First-principles data

Calculations on orthorhombic Nb₇W₅ (Cmmm, #65) with PET-OMat-S (machine-learned potential) yield a formation energy per atom of 0.0 eV atom⁻¹.

Calculations on FePtSe (P-3m1) (on the lattice of FeNiSe) with r2SCAN+D3(BJ) yield a spectral reflectance at 589 nm of 56.22 %, an optical constant n at 589 nm of 2.533, an optical extinction coefficient at a wavelength of 589 nm of 3.265, an optical constant n at 193 nm of 1.984 and an optical extinction coefficient at a wavelength of 193 nm of 1.998.

Calculations on Sn7SSe4Te2 (R-3m) (on the lattice of Pb7SSe4Te2) with HSE06 yield a calculated minimum vertical band gap of 0.188 eV.

With LDA, we obtain for CdAsI (P21/m) a density of electronic states g(E) within roughly 0.2 eV on either side of the Fermi level of 0.178 states/eV per atom.

Calculations on Hf3SnSe7Te (P3m1) with rev-vdW-DF2+SOC yield a density of electronic states g(E) within roughly 0.4 eV on either side of the Fermi level of 0.223 states/eV per atom.

Calculations on cubic TiTaFeCo (F4̄3m, #216) with r2SCAN yield a volume per atom of 14 Å^3/atom.

Calculations on monoclinic Mn₂Au₅ (C2/m, #12) (spins alternating (010) planes) with PBEsol yield a volume per atom of 16 Å^3/atom. Measurements on Mn2Au5 (C2/m) find a volume of 16.67 Å³/atom (diffraction).

With TPSS, we obtain for monoclinic C₂H₃AuClN (P2₁/m, #11) (at 0.5 GPa) a calculated minimum vertical band gap of 3.543 eV.

With r2SCAN, we obtain for Ba3In2O6 (I4/mmm) (-0.8% biaxial strain in the (001) plane) (remark: doubtful) a spectral reflectance at 589 nm of 16.66 %.

With PBEsol+SOC, we obtain for Hf2FeIr2CoGa2 (P-4m2) a density of electronic states g(E) within roughly 0.2 eV on either side of the Fermi level of 0.349 states/eV per atom, a largest single-site spin moment (m_max) of 0.933 μB and a magnitude of the largest atomic orbital magnetic moment of 0.027 μB.

Calculations on cubic TaPd (Pm3̄m, #221) with SevenNet-0 (machine-learned potential) yield a formation energy per atom of -0.2 eV atom⁻¹.

Calculations on wurtzite InAs (-0.8% biaxial strain in the (10-10) plane) with SCAN+rVV10 yield a volume per atom of 28 Å^3/atom. Measurements on unstrained InAs (F-43m) find a volume of 27.79 Å³/atom (diffraction).

Calculations on rhombohedral LaInS₂ (R3̄m, #166) (at 1 GPa) with MS2 yield an electron effective mass m* of 1.43 m_e.

Calculations on FeSi-type CrSi (+1.5% biaxial strain in the (111) plane) with PET-OMAD-S (machine-learned potential) yield a volume per atom of 12 Å^3/atom. As measured, unstrained CrSi (P213) has a volume of 12.33 Å³/atom (diffraction).

With PBEsol, we obtain for trigonal Na₂LiMnH₆ (P3̄m1, #164) a single-crystal elastic constant C44 of 4.89 GPa, a largest single-site spin moment (m_max) of 2.042 μB, a ν_VRH of 0.228, a polycrystalline longitudinal sound velocity of 4.521 km/s, a transverse elastic wave velocity in the polycrystal of 2.684 km/s and a Debye temperature from elastic wave velocities of 396.7 K.

Calculations on Ag4Au5Zn (P2/m) with r2SCAN+rVV10 yield a volume per atom of 17 Å^3/atom.

With r2SCAN, we obtain for hexagonal Nb₄GaC₃ (P6₃/mmc, #194) a lattice parameter along the a axis of 3.153 Å, a unit cell dimension c of 23.93 Å, a density ρ of 7.696 g/cm³, a mean nearest-neighbour (NN) spacing of 2.278 Å, a shortest bond length from Nb to its first coordination sphere of 2.165 Å and a maximum first-shell Nb–neighbour separation r_max of 2.259 Å.

Calculations on Na2InBiI6 (R3) (-0.5% biaxial strain in the (0001) plane) with GLLB-SC yield a direction-averaged hole mass mh (harmonic mean) of 0.494 m_e.

With SevenNet-0 (machine-learned potential), we obtain for tetragonal Co₂Sn₃ (P4̄c2, #116) (remark: doubtful: it relaxed to a cell whose proportions differ from the given one's by over 8%) a volume per atom of 18 Å^3/atom.

Calculations on Sn2ZnSb2 (P3m1) with HSE06 yield a formation energy per atom of 0.1 eV atom⁻¹.

With r2SCAN, we obtain for rhombohedral ordered Cd₀.₂₅Zn₀.₇₅Se₀.₇₅Te₀.₂₅ (R3m, #160) a volume per atom of 26 Å^3/atom.

With AM05, we obtain for vacancy-ordered double perovskite Rb₂SnCl₆ (Fm3̄m, #225) a bulk modulus of 9 GPa.

With TPSS, we obtain for Sr2PtAl (R3m) (+1.2% biaxial strain in the (0001) plane) a density of electronic states g(E) within roughly 0.2 eV on either side of the Fermi level of 0.841 states/eV per atom and a ⟨vF⟩ of 4.171 10⁵ m/s.

With MEAM (force field), we obtain for Fe7Mn3 (P3m1) (+2.25% shear strain between [0001] and [11-20]) an elastic strain energy of 0.648 meV atom⁻¹ and a τ_shear of 0.773 GPa.